Simulation summary

ordered GaP$_{0.8}$As$_{0.2}$ [No. 8], (010) slab, 3.9 Å slab by PBE0@PBE => computed smallest direct gap 3.381 eV; vs lab value: GaP0.8As0.2 (alloy, F-43m): smallest direct gap = 2.44 eV (polycrystal, 1e+17 carriers per cm³, 300 K, electroreflectance)
GaAlN2 [Pmc21] by HSE06@PBE => computed smallest direct gap 4.125 eV
Pb2SSe [Pmn21], (100) surface, 6.4 Å film by DFT-HSE06 => computed smallest direct gap 1.489 eV; vs lab value: bulk PbS0.5Se0.5 (alloy, Fm-3m): band gap = 0.33 eV (300 K)
cubic KBH4 [F-43m], (110) surface, 4.7 Å film by RPBE+D3 => computed smallest direct gap 5.269 eV
W$_3$S$_4$Se$_2$ [No. 8] by r2SCAN+rVV10 => computed smallest direct gap 1.312 eV
ordered Cd$_{0.5}$Zn$_{0.5}$S$_{0.5}$Se$_{0.5}$ [No. 160], (11$\bar{2}$0) slab, 12.0 Å slab by optB86b-vdW => computed smallest direct gap 1.432 eV; vs lab value: Cd0.5Zn0.5S0.5Se0.5 (wurtzite, P63mc): band gap = 2.43 eV (film, 300 K, optical transmission)
wurtzite AlN [No. 186], (10$\bar{1}$0) slab, 5.4 Å slab by HSE06@PBE => computed smallest direct gap 3.917 eV; vs lab value: bulk AlN (wurtzite, P63mc): band gap = 6.2 eV (300 K, direct)
CsI$_3$ [No. 62] by GLLB-SC => computed smallest direct gap 3.272 eV; vs lab value: band gap = 1.79 eV (single crystal)
Cu$_4$TiS$_4$ [No. 121], (001) slab, 10.5 Å slab by DFT-PBEsol => computed smallest direct gap 1.294 eV
HfSnO4 [Cmmm], (100) surface, 10.1 Å film by HSE06@PBE => computed smallest direct gap 3.044 eV
hexagonal CdTe, (11$\bar{2}$0) slab, 13.8 Å slab by SCAN => computed smallest direct gap 1.688 eV; vs lab value: CdTe (P63mc): band gap = 1.47 eV (film, UV-Vis absorption)
Mg2CdZnO4 [Amm2] by HSE06@PBE => computed smallest direct gap 2.961 eV
GeSi$_5$ [No. 44], (010) slab, slab thickness 11.7 Å, H-passivated by DFT-HSE06 => computed smallest direct gap 1.620 eV
YScN$_2$ [No. 123], (110) slab, 11.8 Å slab by r2SCAN+rVV10 => computed smallest direct gap 0.446 eV
rutile HfO2 [P42/mnm] by HSE03 => computed smallest direct gap 5.258 eV; vs lab value: HfO2 (phase not stated): smallest direct gap = 5.9 eV
ordered Zr$_{0.5}$Ti$_{0.5}$O$_2$ [No. 119], (100) slab, 9.7 Å slab by DFT-PBE => computed smallest direct gap 2.572 eV; vs lab value: bulk Zr0.5Ti0.5O2 (alloy, Pbcn): band gap = 3.65 eV (diffuse reflectance at room temperature)
R-Nb2O5 [C2/m], (100) surface, 12.9 Å film by HSE06@PBE => computed smallest direct gap 4.348 eV; vs lab value: bulk Nb2O5 (orthorhombic T-phase, Pbam): band gap = 3.42 eV (powder, UV-vis spectroscopy)
LaSO [Cmce], (110) surface, 8.0 Å film by HSE06@PBE => computed smallest direct gap 3.074 eV
ordered Ga$_{0.75}$Al$_{0.25}$As [No. 8] by PBE0@PBE => computed smallest direct gap 2.178 eV; vs lab value: Ga0.75Al0.25As (alloy, F-43m): band gap = 1.81 eV (film, 300 K, direct, reflectivity)
BN [P-6m2], sheet, 2 layers by DFT-HSE06 => computed smallest direct gap 5.900 eV; vs lab value: BN (hexagonal (layered), P63/mmc): smallest direct gap = 6.42 eV (film, 300 K, photocurrent excitation spectroscopy)
SrZrO$_2$ [No. 160], (11$\bar{2}$0) slab, 5.5 Å slab by DFT-PBEsol (remark: doubtful: the gap is so narrow that the bands may be crossed or inverted) => computed smallest direct gap 0.070 eV
Al3InN4 [Cm] by DFT-HSE06 => computed smallest direct gap 3.525 eV
SnO [No. 31] by HSE06@PBE => computed smallest direct gap 2.554 eV; vs lab value: SnO (P4/nmm): smallest direct gap = 2.27 eV
c-Si, (111) slab, slab thickness 15.8 Å, H-passivated by HSE06@PBE => computed smallest direct gap 2.284 eV; vs lab value: bulk Si (diamond, Fd-3m): smallest direct gap = 3.4 eV (approximate)
pyrite-type HAlO$_2$, (001) slab, 9.5 Å slab by DFT-PBEsol => computed smallest direct gap 4.278 eV
ordered Mg$_{0.5}$Zn$_{0.5}$O [No. 166], (11$\bar{2}$0) slab, 7.6 Å slab by DFT-PBE => computed smallest direct gap 0.875 eV; vs lab value: Mg0.5Zn0.5O (alloy, P63mc): band gap = 4.5 eV (film)
YAl4N5 [C2/m], (100) surface, 17.4 Å film by DFT-HSE06 => computed smallest direct gap 1.591 eV
InGa$_2$P$_3$ [No. 119], (100) slab, 7.9 Å slab by HSE06@PBE => computed smallest direct gap 2.276 eV
Si2GeSn [P3m1], (11-20) surface, 6.1 Å film, hydrogen-capped by DFT-PBE => computed smallest direct gap 2.467 eV
InGa3Sb4 [R3m], (11-20) surface, 11.2 Å film by DFT-PBE => computed smallest direct gap 0.450 eV; vs lab value: bulk Ga0.75In0.25Sb (alloy, F-43m): band gap = 0.5 eV (polycrystal, 300 K, electrical and optical)
MgZnPI [No. 156], (11$\bar{2}$0) slab, 4.3 Å slab by DFT-HSE06 => computed smallest direct gap 3.295 eV
ordered GeSe$_{0.5}$S$_{0.5}$ [No. 26], atomically thin sheet, 1-layer-thick film by HSE06@PBE => computed smallest direct gap 1.941 eV; vs lab value: bulk GeSe0.5S0.5 (alloy, Pnma): smallest direct gap = 1.38 eV (polarised absorption and photoreflectance)